Computed values

Within r²SCAN, monoclinic NiPd<sub>2</sub>Si<sub>8</sub>Ti<sub>5</sub> (Pm) is found to have a volume of 14 Å³/atom.

monoclinic Hf<sub>2</sub>S<sub>5</sub>SeV (Cm) (at 3 gigapascals) was studied in rVV10+SOC, where its calculated band gap equals 0.0 eV.

Within mTASK, rhombohedral C<sub>5</sub>N<sub>4</sub> (R3c) is found to have an onset of strong absorption (10 per μm) of 7.712 eV, a reflectance at 589 nm of 5.306 %, a refractive index at 589 nm of 1.599, an extinction coefficient at 589 nm of 0.000, a refractive index at 193 nm of 1.913 and an extinction coefficient at 193 nm of 0.000.

Within SCAN, a nanosheet of C<sub>3</sub>NH<sub>5</sub>Cl is found to have an ionization energy of 7.0 eV.

Within r²SCAN, chalcopyrite Sb<sub>2</sub>SnZn (uniaxial ε_[110] = +2.4%, ε<sub>⊥</sub> = 0) (remark: doubtful: the gap is so narrow that the bands may be crossed or inverted) is found to have a calculated smallest direct gap of 0.032 eV. Experimentally, unstrained Sb2SnZn (chalcopyrite, I-42d) has a band gap of 0.4 eV.

Within r2SCAN+rVV10, InSbS2 (R3m) (+1.5% biaxial strain in the (0001) plane) is found to have a hole mass (harmonic mean over directions) of 0.416 m_e, an energy relative to the unstrained cell of 2.607 meV/atom and a mean in-plane stress, positive in tension of 1.056 GPa.

Within WC, hexagonal Sb<sub>4</sub>Zr<sub>5</sub> (P6<sub>3</sub>/mcm) is found to have a density of states within about 0.4 eV of the Fermi level of 0.609 states/eV per atom.

Na2ZnSiSe4 (I-4) (at 2 GPa) was studied in r²SCAN, where its mean electron mass equals 0.24 m_e.

Within vdW-DF-C09, rhombohedral CuLa<sub>2</sub>O<sub>6</sub>Pd (R-3) (remark: doubtful: it includes the strain energy of another functional's geometry) is found to have an energy of formation of -2.3 eV/atom.

Within HSE06, cubic CuNb<sub>4</sub>Te<sub>8</sub> (F-43m) is found to have a density of states within about 0.4 eV of the Fermi level of 0.679 states/eV per atom.

Within r2SCAN+D3(BJ), trigonal Se<sub>6</sub>SnTi<sub>2</sub> (P-31m) (at 0.5 gigapascals) is found to have a lattice constant a of 6.343 Å, a lattice constant c of 5.972 Å, a density of 5.493 g/cm³, a mean distance to the nearest neighbour of 2.582 Å, a shortest distance from Se to its first shell of neighbours of 2.568 Å and a longest distance from Se to its first shell of neighbours of 2.690 Å.

ScBiS3 (R3c) (+2% biaxial strain in the (0001) plane, other dimensions held) was studied in PBEsol (remark: doubtful: two programs disagree under PBEsol), where its hole mass (harmonic mean over directions) equals 0.987 m_e.

Within evGW0@r2SCAN, orthorhombic AgCNS (Pnnm) (uniaxial strain ε = -1% along [001]) is found to have a calculated smallest direct gap of 4.064 eV.

Within PBEsol, orthorhombic Fe<sub>3</sub>Mn<sub>5</sub> (Cmmm) (remark: doubtful) is found to have a lattice constant a of 6.874 Å, a lattice constant c of 3.435 Å and a mean distance to the nearest neighbour of 2.421 Å.

MnW3Co8 (P-4m2) was studied in PBEsol, where its net moment equals 0.6 μB/atom.

Within HSE06+D3, S (P3221) (+1.5% uniaxial strain along [0001]) is found to have a lattice constant a of 8.009 Å, a lattice constant c of 4.391 Å, a density of 1.964 g/cm³, a mean distance to the nearest neighbour of 2.048 Å, a shortest distance from S to its first shell of neighbours of 2.047 Å and a longest distance from S to its first shell of neighbours of 2.051 Å. Measurements on unstrained S (octahedral (orthorhombic), Fddd) find a density of 2.07 g/cm³ (273 K).

Mg3Zn3S2Se4 (P3m1) was studied in HSE06, where its calculated smallest direct gap equals 2.846 eV and its hole mass (harmonic mean over directions) equals 0.470 m_e.

tetragonal Mo<sub>5</sub>Ti<sub>2</sub> (I4/mmm) was studied in SevenNet-l3i5 (machine-learned potential) (remark: without LO-TO splitting), where its top optical phonon equals 208 cm-1.

Within PBEsol, La2NiVO6 (R-3) (remark: not the ground state) is found to have an energy of formation of -2.7 eV/atom.

hexagonal Ir<sub>3</sub>Ru<sub>7</sub> (P-6m2) was studied in LDA (remark: doubtful: it includes the strain energy of another functional's geometry), where its energy of formation equals 0.0 eV/atom.

ε-Bi<sub>2</sub>O<sub>3</sub> (uniaxial strain ε = +1% along [100]) was studied in r²SCAN, where its volume equals 18 Å³/atom. Measurements on unstrained Bi2O3 (Pccn) find a volume of 17.62 Å³/atom (293 K, diffraction).

orthorhombic In<sub>2</sub>S<sub>4</sub>Sn (Cmcm) was studied in MS-B86bl (remark: doubtful: it includes the strain energy of another functional's geometry), where its energy of formation equals -0.4 eV/atom.

Within PET-OMat-S (machine-learned potential), tetragonal In<sub>4</sub>V<sub>5</sub> (I4/mmm) is found to have an energy of formation of 0.3 eV/atom.

Within HSE06, orthorhombic ordered Rb<sub>0.5</sub>K<sub>0.5</sub>C (Pmm2) is found to have a density of 2.301 g/cm³ and a mean distance to the nearest neighbour of 2.149 Å.